Simulation summary

Al3As2Ga3N4 (#25) by PET-OMat-S (machine-learned potential) → bulk modulus 118 GPa
InN (#194) by r²SCAN → bulk modulus 173 GPa; vs expt.: InN (P63mc): bulk modulus 126 GPa (powder)
NdLaCrGa6 (F-43m) by PET-OMat-S (machine-learned potential) → bulk modulus 68 GPa
Janus SnSSe (P3m1) by PBE+D3(BJ) → bulk modulus 35 GPa
cubic perovskite BaO3Ru (#221) by r²SCAN → bulk modulus 172 GPa
Cd2GeO6Si (#148) by PET-OMat-S (machine-learned potential) → bulk modulus 197 GPa
SiSn (#221) by GFN1-xTB (tight binding) → bulk modulus 159 GPa
IRb (#194), P = 1 GPa, initial space group P63/mmc by MACE-MPA-0+D3(BJ) (machine-learned potential) → bulk modulus 15 GPa; vs expt.: IRb (rock-salt, Fm-3m) at ambient pressure: bulk modulus 11.1 GPa
CHf (#225), in the unit cell of TaC by MACE-MPA-0 (machine-learned potential) → bulk modulus 410 GPa; vs expt.: unstrained CHf (Fm-3m): bulk modulus 241 GPa (298 K)
Ge2IrNi3Si2 (#6) by MACE-MPA-0 (machine-learned potential) → bulk modulus 153 GPa
TaW7 (#65) by GGA-PBEsol → bulk modulus 308 GPa
CdN2Sn (#160) by PET-MAD-S 1.6 (machine-learned potential) → bulk modulus 117 GPa
Cd4SSe2Te (#111) by r²SCAN → bulk modulus 51 GPa
AlAsIn2P2 (#156) by PET-MAD-S 1.6 (machine-learned potential) → bulk modulus 66 GPa
CMo2N2Nb (#187) by PET-OMat-S (machine-learned potential) → bulk modulus 339 GPa
O12Sb4Si3 (#220) by MACE-MPA-0 (machine-learned potential) → bulk modulus 33 GPa
AsI3 (P-31m) by LDA → bulk modulus 14 GPa
Pb3Sn (#12) by GGA-PBEsol → bulk modulus 49 GPa
L12 Fe3Pt by GGA-PBE → bulk modulus 174 GPa
Cl3CsSn (#221), in the unit cell of CsGeCl3 by PET-OMat-S (machine-learned potential) → bulk modulus 43 GPa
AlB2N2P (#156) by MACE-MPA-0 (machine-learned potential) → bulk modulus 207 GPa
Ag12SbSn3 (#25) by PET-OMat-S (machine-learned potential) → bulk modulus 74 GPa
Ta3W3C5 (Cm) by MACE-MPA-0 (machine-learned potential) → bulk modulus 276 GPa
GeMg4O8Si (#156) by SevenNet-0 (machine-learned potential) → bulk modulus 106 GPa
rutile GeO2 (#136), 5 GPa by rigid-ion Morse (force field) → bulk modulus 306 GPa; vs expt.: GeO2 (argutite, P42/mnm) at ambient pressure: bulk modulus 258 GPa (isothermal)
F4MnNi (#65) by MACE-MPA-0 (machine-learned potential) → bulk modulus 103 GPa
Ag2InGaO4 (P2/m) by r2SCAN+D4 → bulk modulus 144 GPa
CSiSn (#12) by LDA → bulk modulus 115 GPa
AuBi4Rh (#97) by MACE-MPA-0 (machine-learned potential) → bulk modulus 71 GPa
body-centered cubic Ta by LDA → bulk modulus 218 GPa; vs expt.: bulk modulus 197 GPa (polycrystal, 293 K)
AgNaSe (#129) by PET-MAD-S 1.6+D3(BJ) (machine-learned potential) → bulk modulus 41 GPa
Sc5AlN6 (P-3m1) by GGA-PBEsol → bulk modulus 219 GPa